First-principles data

| formula | space group | system | theory | result | measured |
|---|---|---|---|---|---|
| B5P3AsSb | R3m | - | r²SCAN0 | theoretical bandgap energy 1.5 eV | - |
| Ba4N2FBr | R-3m | - | r2SCAN | mean atomic volume 26 Å³ per atom | - |
| AlGaTa2O8 | Cm | - | HSE06+BSE | Eb (lowest direct exciton) 1.350 eV; energy of the first bright exciton 4.973 eV; refractive index at 589 nm including excitonic effects 1.981 | - |
| In2Ga3P3S3 | Pmm2 | - | PBEsol | formation energy -0.5 eV per atom | - |
| CsLi2AsBr6 | R-3 | - | LDA | theoretical minimum direct band gap 3.163 eV | - |
| LaZr3Al8 | P3m1 | - | PBEsol | lowest optical-branch frequency at the BZ center (negative for an imaginary mode) 117.0 cm^-1 | - |
| GaAl2N2As | Cm | in the GaAl2N2P lattice | LDA | theoretical bandgap energy 0.0 eV | - |
| BaNi3Cu2 | P6/mmm | - | MACE-MPA-0 (machine-learned potential) | mean atomic volume 16 Å³ per atom | - |
| Rb2CdCl2Br2 | I4/mmm | - | r²SCAN+D3(BJ)-ATM | formation energy -1.9 eV per atom | - |
| rhombohedral bismuth ferrite | - | uniaxial strain ∥ [0001]: -1.5% | HSE06 | mean atomic volume 12 Å³ per atom | unstrained BiFeO3 (R3c): volume = 12.46 Å³/atom (298 K, diffraction) |
| GaPO2Se2 | P1 | - | r2SCAN | theoretical bandgap energy 2.7 eV | - |
| Ti2CSn | R-3m | - | vdW-DF2 | mean atomic volume 16 Å³ per atom | - |